First-principles data

Nd2Zr2O7 (space group C2/m), on the lattice of Gd2Zr2O7 by DFT-HSE06 -> maximum atom-resolved spin moment 2.819 μ_B [experimental value: unstrained Nd2Zr2O7 (pyrochlore, Fd-3m): ordered moment = 1.15 μB (for Nd, neutron powder diffraction)]
N2S3O (space group Cc) by HSEsol -> calculated energy band gap 3.1 eV
AuCu2Ag (space group P4/mmm) by DFT-HSE06 -> calculated energy band gap 0.0 eV
Ga3BN2P2 (space group Pm) by DFT-HSE06 -> calculated energy band gap 0.0 eV
Cr2AgN (space group Pmmn) by DFT-PBEsol (remark: not the ground state) -> cell volume per atom 12 Å³ per atom
Ag2ZrSSe2 (space group Cmc21) by PET-OMAD-S (machine-learned potential) -> heat of formation -0.6 eV atom⁻¹
IrGe (space group P21/c) by DFT-PBEsol -> bulk modulus K 197 GPa
NiAs-type NbS (space group P63/mmc), -3% uniaxial strain along [1-100] by DFT-PBEsol -> calculated energy band gap 0.0 eV
Cs3Rb2CuBiSb (space group R3m) by DFT-r2SCAN -> cell volume per atom 43 Å³ per atom
Fe3Pt2Ni3 (space group P-4m2) by DFT-r2SCAN -> density of electronic states g(E) within roughly 0.2 eV on either side of the Fermi level 0.713 states/eV per atom, near-EF spin polarization -63.80 %, maximum atom-resolved spin moment 3.194 μ_B
C4H5NO4Se (space group P-1) by rVV10 -> cell volume per atom 11 Å³ per atom
NaLiCa2Br6 (space group R3) by DFT-PBEsol -> cell volume per atom 29 Å³ per atom
MoAgPt (space group Cmmm) by DFT-PBEsol -> cell volume per atom 15 Å³ per atom
PdSn6 (space group P4/mmm) by SevenNet-l3i5 (machine-learned potential) (remark: doubtful: it relaxed to a cell whose proportions differ from the given one's by over 8%) -> single-crystal elastic constant C44 0.81 GPa, Voigt-Reuss-Hill Poisson ratio ν_VRH 0.460
Ag (space group Pm-3n) by DFT-r2SCAN -> density of electronic states g(E) within roughly 0.2 eV on either side of the Fermi level 0.265 states/eV per atom
C8H18N2S4 (space group C2/m) by r²SCAN+rVV10 -> conduction-band effective mass 1.60 m₀
In3AlGa2P3Sb3 (space group P31m), P31m order with 67% unlike pairs by DFT-HSE06 -> length of lattice vector a 7.355 angstrom, lattice parameter c 6.985 angstrom, crystallographic density Dx 4.917 g/cc, average nearest-neighbor distance 2.491 angstrom
ZrB12 (space group Fm-3m) by DFT (LDA) -> density of electronic states g(E) within roughly 0.4 eV on either side of the Fermi level 0.099 states/eV per atom
SiF4 (space group I-43m) by DFT (LDA) -> cell volume per atom 13 Å³ per atom [experimental value: volume = 15.83 Å³/atom (diffraction)]
InAl3SbAs3 (space group P3m1) by DFT-PBEsol -> min. optical phonon freq. at Γ (imag. as negative) 41.03 cm⁻¹
MnCo2Pd9 (space group P4/mmm), on the lattice of MnCo2Ni9 by DFT-r2SCAN -> net spin moment 0.9 Bohr magnetons per atom
Zr4Fe2Pt2SbAs3 (space group C2), -4.5% biaxial strain in the (100) plane by DFT-HSE06 -> calculated minimum direct energy gap 1.917 eV
ZrPd6Ga (space group Amm2) by DFT-HSE06 (remark: doubtful: it includes the strain energy of another functional's geometry) -> heat of formation -0.8 eV atom⁻¹
Mg2Zn3S2O3 (space group P1) by mTASK -> calculated energy band gap 3.6 eV
Pd2Cd (space group P63/mmc) by DFT (LDA) -> density of electronic states g(E) within roughly 0.2 eV on either side of the Fermi level 0.342 states/eV per atom
Cu4S3Se (space group P-4m2) by MACE-MPA-0 (machine-learned potential) -> modulus of rigidity (Hill average) 21.33 GPa, Hill Young's modulus EH 58.31 GPa, single-crystal elastic constant C11 107.6 GPa, single-crystal elastic constant C12 43.50 GPa, single-crystal elastic constant C13 66.18 GPa, single-crystal elastic constant C33 89.57 GPa
Pb7S3SeTe3 (space group R3m) by DFT-r2SCAN -> calculated minimum direct energy gap 0.565 eV
Ru3Rh3Al2 (space group Pmmm) by DFT-PBEsol -> density of electronic states g(E) within roughly 0.2 eV on either side of the Fermi level 1.171 states/eV per atom
NaAg2LaP2 (space group P-3m1) by DFT-r2SCAN -> heat of formation -0.8 eV atom⁻¹
Ti2InN (space group P63/mmc), -1.5% biaxial strain in the (0001) plane by MS-PBEl -> density of electronic states g(E) within roughly 0.2 eV on either side of the Fermi level 0.436 states/eV per atom, strain energy 5.262 meV/atom, average in-plane normal stress (+ tensile, − compressive) -4.284 GPa
AgSeO3 (space group P21/m) by DFT-PBEsol (remark: doubtful) -> conduction-band effective mass 2.67 m₀
MnIrO4 (space group P2/m) by rVV10 -> crystallographic density Dx 7.485 g/cc, average nearest-neighbor distance 1.959 angstrom, length of lattice vector a 4.644 angstrom, cell length b 3.055 angstrom, lattice parameter c 5.230 angstrom, angle between the a and c axes of the conventional cell 111.5 °